DFT results

compound  space group  case  functional  remark  result  experiment
rhombohedral RbYS2  No. 166  at 1 GPa  HSE06@PBE  -  calculated smallest direct gap 4.005 eV  -
rhombohedral lithium cyanamide  No. 166  -  rVV10  -  calculated smallest direct gap 3.970 eV  -
montroydite (mercuric oxide)  No. 62  +2% biaxial strain in the (001) plane, other dimensions held  HSE06+D3  -  calculated smallest direct gap 2.988 eV; mean in-plane stress, positive in tension 1.786 GPa  -
cubic sodium hexafluoroniobate  No. 225  -  evGW0@PBEsol  -  calculated smallest direct gap 11.43 eV  -
monoclinic TlMgInI2Br4  No. 5  -  TASK  -  calculated smallest direct gap 3.275 eV  -
Ge2Si  I-4m2  +3% shear strain between [001] and [110]  B1WC  -  calculated smallest direct gap 1.042 eV  -
orthorhombic ordered Mg0.25Cd0.25Zn0.5S  No. 38  -  r²SCAN  -  calculated smallest direct gap 2.418 eV  -
cristobalite-type PNO  No. 24  -1.6% uniaxial strain along [100]  HSE06  -  calculated smallest direct gap 7.213 eV  -
rhombohedral RaGa2H6  No. 160  -  DD-RSH-CAM  -  calculated smallest direct gap 4.519 eV  -
Sc5AlN6  P-3m1  -  HSE06  -  calculated smallest direct gap 2.336 eV  -
Y2ZnGeO6  R3  -  HSE06  -  calculated smallest direct gap 5.324 eV  -
orthorhombic ordered In0.25Al0.75P0.25As0.75  No. 25  at 2 GPa  GW (G₀W₀@PBEsol)  -  calculated smallest direct gap 1.840 eV  -
PbZrO3  P21/m  -  PBEsol  -  calculated smallest direct gap 2.914 eV  -
tetragonal InB3N4  No. 115  -  HSE06  -  calculated smallest direct gap 2.849 eV  -
cotunnite hafnium oxide  No. 62  -  GLLB-SC  -  calculated smallest direct gap 6.002 eV  HfO2 (phase not stated): smallest direct gap = 5.9 eV
FrGaO2  I-42d  -  r2SCAN0  -  calculated smallest direct gap 5.893 eV  -
orthorhombic Li2PdF3Cl  No. 38  -  HSE06  -  calculated smallest direct gap 2.368 eV  -
InGa5As6  P3m1  -  TASK  -  calculated smallest direct gap 0.998 eV  -
trigonal Rb2LiIrBr6  No. 164  -1.2% biaxial strain in the (11-20) plane  HSE06  -  calculated smallest direct gap 3.144 eV  -
MgZn3Te4  Pmm2  -  HSE06  -  calculated smallest direct gap 2.381 eV  MgZn3Te4 (alloy, F-43m): band gap = 2.4 eV (UV-vis-NIR transmittance)
TaVN2  P31m  -  HSE06  doubtful  calculated smallest direct gap 0.669 eV  -
tetragonal InGaAlBN4  No. 82  -  rev-vdW-DF2  -  calculated smallest direct gap 1.746 eV  -
tetragonal Cs2RbTlCl4  No. 139  +2% uniaxial strain along [001], other dimensions held  r²SCAN  -  calculated smallest direct gap 4.423 eV  -
tetragonal Pb4SnTe5  No. 139  -  DSH  -  calculated smallest direct gap 0.671 eV  Pb0.8Sn0.2Te (alloy, Fm-3m): band gap = 0.21 eV (300 K, p-type, near-surface region, from extrapolation of capacitance curve, electrolyte capacitance-voltage)